First-principles data

compound & space group & system & method & result & experiment \\
\hline
magnesium silver chloride (MgAgCl3) & R-3 & - & PET-MAD-S 1.6 (machine-learned potential) & formation energy -1.5 eV per atom & - \\
4Hb-TaSe2 & P63/mmc & Fe at the Ta position (Fe_Ta) (site 2 of 2), 1 in 12 & rVV10 & density of states within about 0.4 eV of the Fermi level 0.458 states/eV per atom & - \\
intermetallic BaPb3 & R-3m & (0001) surface, 14.3 Å film & DFT-HSE06 & calculated band gap 0.0 eV & bulk BaPb3 (R-3m): band gap = 0 eV (a metal, no gap) \\
BaCuSi2O6 & I4/mmm & - & TASK & largest spin moment on one atom 0.647 μB & - \\
K4H3F & I4/mmm & (100) surface, 13.7 Å film & DFT-PBEsol & calculated band gap 3.1 eV & - \\
ordered Cs0.5NaLi1.5Bi & P3m1 & - & PET-MAD-S 1.6+D3(BJ) (machine-learned potential) & elastic constant C44 3.54 GPa; highest zone-centre vibration of the computed cell 392.4 cm⁻¹; energy of mixing from CsNa5Bi2 and CsLi5Bi2 in the P3m1 structure 32.43 meV/atom; Poisson's ratio (Hill average) 0.264 & - \\
lanthanum bismuth telluride (La3Bi2Te) & P-3m1 & (11-20) surface, 9.2 Å film & DFT (LDA) & work function 3.5 eV & - \\
W2Se3Te & P-6m2 & neutral Se interstitial, 48-atom cell & r2SCAN+rVV10 & largest shift of a host atom 1.639 Å & - \\